As measured, LuS (Fm-3m) has a formation enthalpy of -416.6 kJ/mol (powder, 298 K, Knudsen effusion mass spectrometry with Gibbs-Duhem integration). We ran PBE on rock salt lutetium monosulfide in Fm-3m and found that its ΔEf is -1.90 eV atom⁻¹.

When Y2Hf3C4P in R3m (on the lattice of Sc2Hf3C4P) is calculated with PBEsol, the average nearest-neighbor distance ⟨dNN⟩ is 2.307 Å and the Y-site bond distance averaged over the first neighbor shell is 2.402 Å.

We ran rVV10 on trigonal MgGe2Br6 in P-3m1 and found that its direction-averaged hole mass mh (harmonic mean) is 1.763 mₑ, its arithmetic mean of the Voigt and Reuss shear moduli is 9.91 GPa, its Hill-averaged Young's modulus is 25.73 GPa, its elastic modulus C11 is 46.53 GPa and its elastic modulus C12 is 16.42 GPa.

When tetragonal InTlAs2 in P4/mmm is calculated with LDA+SOC, the average DOS within approximately ±0.2 eV of the Fermi level is 0.407 states/eV per atom and the Fermi-surface average of vF is 7.832 10⁵ m/s.

When Ta2NbP3 in P-6 is calculated with revPBE, the average DOS within approximately ±0.2 eV of the Fermi level is 0.414 states/eV per atom.

When trigonal Al2SeS in P3m1 (ordered, space group P3m1, 0% unlike pairs) is calculated with r2SCAN+D3(BJ), the atomic volume is 23.2 Å³ per atom.

When monoclinic InSc4AlN6 in C2/m is calculated with PBEsol, the mean distance d_avg of the 6 nearest atoms from the Al site is 2.138 Å.

We ran PBE on LaH2Cl in P6/mmm and found that its elastic modulus C33 is 170.4 GPa, its elastic modulus C44 is 0.31 GPa and its isotropic Poisson ratio (VRH) is 0.357.

We ran PBE on monoclinic Ta2ScLaO8 in P2 (remark: doubtful) and found that its direction-averaged hole mass mh (harmonic mean) is 5.372 mₑ.

When orthorhombic Sn2CuAuNi4 in Amm2 (uniaxial strain ∥ [100]: +0.5%) is calculated with SevenNet-l3i5 (machine-learned potential), the strain energy is 0.113 meV atom⁻¹ and the stress along the uniaxial loading direction (positive for tension) is 0.494 GPa.

We ran Stillinger-Weber (force field) on rhombohedral Zn3Cd2S3Se2 in R3m and found that its atomic volume is 22.9 Å³ per atom.

We ran HSE06@PBE on tetragonal rubidium tetrafluoroaluminate (RbAlF4) in P4/mmm and found that its computed electronic band gap is 9.41 eV.

When Mn3CuV4O12 in R-3 is calculated with r2SCAN, the maximum site-projected spin moment is 4.000 μ_B.

When trigonal ZrSiC2 in P3m1 (at 6 GPa) is calculated with PBEsol, the atomic volume is 12.7 Å³ per atom.

When tetragonal TlCr2 in I4/mmm (uniaxial strain ∥ [001]: +1%) is calculated with LDA, the lowest zone-center optical phonon frequency (negative if imaginary) is 119.4 cm⁻¹.

When rhombohedral AlYN2 in R-3m is calculated with LDA, the computed min. direct gap is 1.948 eV.

When 2H-copper indium oxide (uniaxial ε_[0001] = +3%, ε⊥ = 0) is calculated with PBEsol, the average nearest-neighbor distance ⟨dNN⟩ is 1.950 Å, the shortest bond length from O to its first coordination sphere is 1.863 Å and the longest O bond length in the first coordination shell is 1.863 Å.

When rhombohedral Hg4S2SeTe in R3m is calculated with PET-OMAD-S (machine-learned potential), the elastic modulus C44 is 11.97 GPa.

When Sn2Ni3S2 (R-3m) at ambient pressure is measured, the volume is 16.25 Å³/atom (diffraction). When shandite-type Sn2Ni3S2 in R-3m (at 20 GPa) is calculated with LDA, the atomic volume is 13.4 Å³ per atom.

When LiKTa2O6 in R3 is calculated with PBE, the electron effective mass is 0.66 mₑ.

When monoclinic Ni3PtGeSi3 in Pm is calculated with LDA (remark: doubtful: it includes the strain energy of another functional's geometry), the ΔEf is -0.54 eV atom⁻¹.

Experiment gives unstrained BaSnS2 (monoclinic, P21/c) a band gap of 2.4 eV. When BaSnS2 in P21/c (+2% uniaxial strain along [010]) is calculated with HSE06@PBE, the computed min. direct gap is 2.297 eV.

When orthorhombic BiFeI in Pmn2_1 is calculated with PBE, the average DOS within approximately ±0.2 eV of the Fermi level is 0.644 states/eV per atom, the spin polarization near EF is -46.17 % and the maximum site-projected spin moment is 1.926 μ_B.

We ran PBE on monoclinic Ge3Si5C4 in Pm (+2.4% isotropic strain within the (100) plane) and found that its average DOS within approximately ±0.4 eV of the Fermi level is 0.175 states/eV per atom and its avg. in-plane stress (+ = tension) is 4.005 GPa.

When rhombohedral Sb2Se2Te in R-3m (uniaxial strain ∥ [1-100]: -1%) is calculated with LDA (remark: doubtful: the gap is so narrow that the bands may be crossed or inverted), the computed electronic band gap is 0.07 eV.

When SnSiO4 in C2 (+2% biaxial strain in the (010) plane) is calculated with LDA, the atomic volume is 17.8 Å³ per atom.

We ran LDA on orthorhombic In4PAs2Sb in Pmm2 (-1.2% isotropic strain within the (001) plane) and found that its atomic volume is 28.0 Å³ per atom.

When tetragonal lithium tetrachloroaluminate (LiAlCl4) in P-42c is calculated with PBE+D3 (remark: doubtful: it includes the strain energy of another functional's geometry), the ΔEf is -1.78 eV atom⁻¹.

We ran PBE+D3(BJ) on trigonal Pt3SSe3Te2 in P3m1 and found that its cell length a is 3.844 Å, its unit-cell edge length c is 14.62 Å, its crystal density is 9.847 g/cm^3, its average nearest-neighbor distance ⟨dNN⟩ is 2.558 Å, its shortest bond length from Te to its first coordination sphere is 2.623 Å and its longest Te bond length in the first coordination shell is 2.633 Å.

We ran r2SCAN on Y6TaNbO14 in C2/m (-1.5% biaxial strain in the (010) plane) (remark: doubtful) and found that its electron effective mass is 2.57 mₑ.

In experiments on NbAs (I41md), the highest zone-centre phonon is 275 cm⁻¹ (body-centred tetragonal, non-centrosymmetric (C4v), single crystal, 300 K, Raman spectroscopy). We ran LAK on NbAs in I41md (remark: without LO-TO splitting) and found that its maximum zone-center phonon frequency (no LO-TO splitting) is 261 cm⁻¹.

We ran LAK on orthorhombic Nb2TaC3 in Immm (uniaxial strain ∥ [001]: -2.25%) and found that its computed electronic band gap is 0.00 eV.